Benchmark for C26H12S8 (P-1)

### Volume
| source | value | notes |
|---|---|---|
| SevenNet-l3i5+D3(BJ) (machine-learned potential) | 12.71 Å³/atom | calculated |
| PET-MAD-S 1.6+D3(BJ) (machine-learned potential) | 12.82 Å³/atom | calculated |
| rVV10 | 12.56 Å³/atom | calculated |
| experiment | 12.85 Å³/atom | 113 K, diffraction |